## 1T-NbS₂ in P-3m1, neutral sulfur self-interstitial, biaxially strained by +1% in the (0001) plane, cell of 27 atoms
LDA results
density of states N(E) averaged over approximately EF ± 0.4 eV: 0.379 states/eV per atom

## HfNb3Al2C2 in P3m1
PBE results
density of states N(E) averaged over approximately EF ± 0.4 eV: 0.353 states/eV per atom

## AuCu3Sn4 in P2/m, Bi substituting for Sn (next to 2 Au and 4 Cu), 1 in 16
vdW-DF results
density of states N(E) averaged over approximately EF ± 0.4 eV: 0.364 states/eV per atom

## fcc Co
r²SCAN results
density of states N(E) averaged over approximately EF ± 0.4 eV: 0.732 states/eV per atom
spin polarization ratio near the Fermi energy: -63.18 %
largest local spin magnetic moment μ_spin: 1.898 μB
observed: Co (cubic close-packed (fcc), nanocrystalline, Fm-3m): ordered moment 1.8 μB (film, 21.6 nm, for Co, 300 K, SQUID magnetometry)

## LaPd₂AsP in I4mm
LDA results
density of states N(E) averaged over approximately EF ± 0.4 eV: 0.322 states/eV per atom
enthalpy of mixing ΔH_mix from the I4/mmm end members LaPd₂As₂ and LaPd₂P₂: -0.655 meV per atom

## CuAl₇ in R-3m, neutral antisite aluminum on the copper sublattice, calculated in a cell of 32 atoms
PBE results
density of states N(E) averaged over approximately EF ± 0.4 eV: 0.357 states/eV per atom

## CrTi₂ZrN₄ in P1, ruthenium incorporated on the titanium sublattice (site 2 of 2), sublattice concentration 1/8
PBEsol results
density of states N(E) averaged over approximately EF ± 0.4 eV: 0.334 states/eV per atom
spin polarization ratio near the Fermi energy: -25.04 %
cell spin magnetic moment: 4.126 μB
largest local spin magnetic moment μ_spin: 1.589 μB

## cubic ZrN, hydrogen incorporated on the nitrogen sublattice, sublattice concentration 1/16
PBE results
density of states N(E) averaged over approximately EF ± 0.4 eV: 0.327 states/eV per atom

## WMoSi4 in Imma, Mn substituting for W, 16.7% Mn
r²SCAN results
density of states N(E) averaged over approximately EF ± 0.4 eV: 0.126 states/eV per atom

## Sc3TiN4 in Pm-3m
LDA results
remark: doubtful
density of states N(E) averaged over approximately EF ± 0.4 eV: 0.158 states/eV per atom
enthalpy of mixing ΔH_mix from the Fm-3m end members ScN and TiN: 9.613 meV per atom

## TaPbSe₂ in P-6m2
PBE results
remark: doubtful
density of states N(E) averaged over approximately EF ± 0.4 eV: 0.333 states/eV per atom

## Hf₂CoCu in P4/mmm
r²SCAN results
density of states N(E) averaged over approximately EF ± 0.4 eV: 0.809 states/eV per atom

## PtNi₃Si₄ in Amm2
LDA results
density of states N(E) averaged over approximately EF ± 0.4 eV: 0.276 states/eV per atom

## TiSnS4, sheet
PBEsol results
density of states N(E) averaged over approximately EF ± 0.4 eV: 0.179 states/eV per atom

## TiSe₂, ultrathin sheet
GFN1-xTB (tight binding) results
density of states N(E) averaged over approximately EF ± 0.4 eV: 0.931 states/eV per atom

## TaN in P6₃/mmc
PBEsol results
density of states N(E) averaged over approximately EF ± 0.4 eV: 0.245 states/eV per atom

## fluorite-type CoSi₂, gallium incorporated on the silicon sublattice, sublattice concentration 1/16
PBE results
density of states N(E) averaged over approximately EF ± 0.4 eV: 0.395 states/eV per atom

## NbSSe, tantalum incorporated on the niobium sublattice in a sheet, doped with 14.3% tantalum, biaxially strained in-plane by +1%
GFN1-xTB (tight binding) results
density of states N(E) averaged over approximately EF ± 0.4 eV: 0.920 states/eV per atom

## TaMoSe4 in P-3m1, Bi substituting for Se (site 1 of 4), 4.17% Bi
LDA results
remark: doubtful: the average over energy may be far from the value at the Fermi level itself, and can even change the other way
density of states N(E) averaged over approximately EF ± 0.4 eV: 0.375 states/eV per atom

## Cu
PBE results
density of states N(E) averaged over approximately EF ± 0.4 eV: 0.328 states/eV per atom

## AgInSSe in R3m, bismuth incorporated on the sulfur sublattice, sublattice concentration 1/7
PBE results
remark: doubtful
density of states N(E) averaged over approximately EF ± 0.4 eV: 0.286 states/eV per atom

## ordered W₀.₅Mo₀.₅N in P6₃/mmc, antimony incorporated on the tungsten sublattice, doped with 25% antimony
PBEsol results
density of states N(E) averaged over approximately EF ± 0.4 eV: 0.381 states/eV per atom

## WMoAl10 in P312, Zn substituting for Al (site 4 of 5), 1 in 40
PBEsol results
density of states N(E) averaged over approximately EF ± 0.4 eV: 0.194 states/eV per atom

## In in Im-3m, substitutional cadmium, sublattice concentration 1/32
PBE results
remark: doubtful
density of states N(E) averaged over approximately EF ± 0.4 eV: 0.491 states/eV per atom

## TaMoN₂ in Pmm2, neutral molybdenum vacancy defect, calculated in a cell of 32 atoms
PBE results
density of states N(E) averaged over approximately EF ± 0.4 eV: 0.270 states/eV per atom

## AgAu in P4/mmm
r2SCAN+rVV10 results
density of states N(E) averaged over approximately EF ± 0.4 eV: 0.252 states/eV per atom
shear modulus (VRH average): 32.66 GPa
Hill Young's modulus EH: 90.93 GPa
ΔE_mix vs. Fm-3m Ag and Fm-3m Au: -77.43 meV per atom

## Hf2WTiC4 in C2/m, neutral W vacancy, 32-atom cell
PBE results
density of states N(E) averaged over approximately EF ± 0.4 eV: 0.259 states/eV per atom

## MoReS₂Te₂ in Imm2, bismuth incorporated on the tellurium sublattice (next to 1 Mo and 2 Re), sublattice concentration 1/8
r²SCAN results
density of states N(E) averaged over approximately EF ± 0.4 eV: 0.362 states/eV per atom

## Zr3CN2 in P-3m1
PBEsol results
density of states N(E) averaged over approximately EF ± 0.4 eV: 0.297 states/eV per atom

## Ru₂Al₃ in I4/mmm
r²SCAN results
density of states N(E) averaged over approximately EF ± 0.4 eV: 0.278 states/eV per atom

## fcc Ti
PBE results
density of states N(E) averaged over approximately EF ± 0.4 eV: 1.690 states/eV per atom
ħω_p (directional average): 5.777 eV
bulk resistivity × MFP, directional mean: 5.491 10⁻¹⁶ Ω m²
observed: Ti (P63/mmc): plasma energy 2.52 eV (Drude fit by eye to infrared optical constants)

## AlB2-type TaB₂, niobium incorporated on the tantalum sublattice, doped with 25% niobium
SCAN results
density of states N(E) averaged over approximately EF ± 0.4 eV: 0.311 states/eV per atom